DFT results

With MACE-MPA-0 (machine-learned potential), we obtain for Cd6SSeTe4 in P-3m1 a bulk modulus of 45 GPa. With GFN1-xTB (tight binding), we obtain for Sn₆GeSi₅ in P3m1 a volume of 27.6 Å³ per atom. With GGA-PBEsol, we obtain for ditantalum boride (Ta₂B) in I4/mcm a reflectance at 589 nm of 48.64 % and a refractive index at 193 nm of 2.426. Calculations on intermetallic Pd₅Ni in C2/m with EAM (force field) (remark: without LO-TO splitting) yield a top optical phonon of 225 cm⁻¹. With HSE06, we obtain for intermetallic ZrRhAl₅ in P4/mmm a density of states within about 0.2 eV of the Fermi level of 0.230 states/eV per atom. Calculations on C5H5NO3S in P21/c (at 6 GPa) with r2SCAN+D3(BJ) yield a longest distance from C to its first shell of neighbours of 1.380 Å and a change in volume of -15.85 %. Calculations on carbon diselenide (CSe₂) in Pa-3 (at p = 1.5 GPa) with GLLB-SC yield a calculated smallest direct gap of 3.303 eV. Calculations on NbSn2S6 in C2/m with rev-vdW-DF2 yield a volume of 22.2 Å³ per atom. With SCAN, we obtain for HfZr₄C₄As in I4/mmm (remark: doubtful: it includes the strain energy of another functional's geometry) an energy of formation of -0.89 eV per atom. With GGA-PBEsol, we obtain for ordered W₀.₇₅Mo₀.₂₅O₃ in Pmm2 (at p = 4 GPa) a volume of 13.6 Å³ per atom. With PET-OMat-S (machine-learned potential), we obtain for intermetallic VCr in Imma an energy of formation of -0.08 eV per atom. With HSE06+D3, we obtain for carbon dioxide (CO₂) in Pbcn (remark: doubtful: two programs disagree under rVV10) a volume of 15.5 Å³ per atom. Experiment gives CO2 (Pa-3) a volume of 14.82 Å³/atom (150 K, diffraction).